Calculations on VNb3O5 [No. 2] with r²SCAN+U yield a formation energy of -2.34 eV per atom.

Calculations on La2Si2O7 [No. 62] with r2SCAN meta-GGA yield a formation energy of -3.47 eV per atom.

With r2SCAN meta-GGA, we obtain for Ta4Ti3 [No. 191] a formation energy of 0.15 eV per atom.

With r²SCAN+U, we obtain for MoIr2O6 [No. 136] a formation energy of -1.37 eV per atom.

Calculations on Mo3Ta [No. 123] with r2SCAN meta-GGA yield a formation energy of -0.13 eV per atom.

Calculations on PbI2 [No. 194] with HSE06+D3 yield a formation energy of -0.59 eV per atom. In the lab, PbI2 (P-3m1) shows a formation enthalpy of -175.5 kJ/mol, or -0.6063 eV/atom (standard enthalpy quoted from a thermochemical table).

With r2SCAN meta-GGA, we obtain for Ta3YLa2O12 [No. 15] a formation energy of -3.52 eV per atom.

With HSE06 hybrid DFT, we obtain for α-PbO2-type GeO2 [Pbcn] a formation energy of -1.66 eV per atom. Experimentally, GeO2 (phase not stated) has a formation enthalpy of -535 kJ/mol.

Calculations on Ti2Tl6O6Se [No. 12] with r²SCAN+rVV10 yield a formation energy of -1.73 eV per atom.

Calculations on Si4P4SeS [Cm] with r2SCAN meta-GGA yield a formation energy of -0.29 eV per atom.

With r2SCAN meta-GGA, we obtain for ErCo2Zn2C [P4/mmm] a formation energy of -0.20 eV per atom.

With r2SCAN meta-GGA, we obtain for Au7Pd5 [No. 44] a formation energy of -0.11 eV per atom.

Calculations on Cs8Sb [I4/m] with r2SCAN meta-GGA yield a formation energy of -0.17 eV per atom.

With r2SCAN meta-GGA, we obtain for ScAsS [No. 156] a formation energy of -1.46 eV per atom.

Calculations on WTaB2 [No. 109] with r2SCAN meta-GGA yield a formation energy of -0.64 eV per atom.

Calculations on GaInCu2S4 [No. 121] with r2SCAN meta-GGA yield a formation energy of -0.67 eV per atom.

Calculations on half-Heusler CoVSb with r2SCAN meta-GGA yield a formation energy of -0.18 eV per atom.

With r²SCAN+U, we obtain for TiGeO4 [No. 65] a formation energy of -2.60 eV per atom.

With r2SCAN meta-GGA, we obtain for CoRhSe3 [Pna21] a formation energy of -0.39 eV per atom.

With r2SCAN meta-GGA, we obtain for MgCo2Ti9I6 [Pmm2] a formation energy of -0.53 eV per atom.

Calculations on ScGeO [No. 129] with GGA-PBEsol yield a formation energy of -2.17 eV per atom.

Calculations on NiCoTaB2 [No. 119] with r2SCAN meta-GGA yield a formation energy of -0.53 eV per atom.

With r2SCAN meta-GGA, we obtain for Fe2WB3 [No. 63] a formation energy of -0.26 eV per atom.

With r²SCAN+U, we obtain for WHg2O4 [No. 15] a formation energy of -1.45 eV per atom. Experimentally, WHg2O4 (phase not stated) has a formation enthalpy of -958 kJ/mol, or -1.42 eV/atom (298 K).

Calculations on ScAs2S2 [No. 166] with rev-vdW-DF2 yield a formation energy of -0.95 eV per atom.

Calculations on W2LiO4IBr4 [No. 2] with r²SCAN+rVV10 yield a formation energy of -1.52 eV per atom.

With r²SCAN+D4, we obtain for β-GaS [P63/mmc] a formation energy of -0.78 eV per atom. In the lab, it shows a formation enthalpy of -210 kJ/mol (298 K).

Calculations on SnGaLaSrO6 [No. 7] with HSE06 hybrid DFT yield a formation energy of -2.52 eV per atom.

With HSE06 hybrid DFT, we obtain for CsInReO4Br3 [P1] a formation energy of -1.53 eV per atom.

With r2SCAN meta-GGA, we obtain for Tl3IO6 [R3] a formation energy of -0.62 eV per atom.

With r2SCAN meta-GGA, we obtain for VNbLaB6 [No. 38] a formation energy of -0.58 eV per atom.

With r²SCAN+rVV10, we obtain for BiNd2O2 [No. 139] a formation energy of -2.86 eV per atom.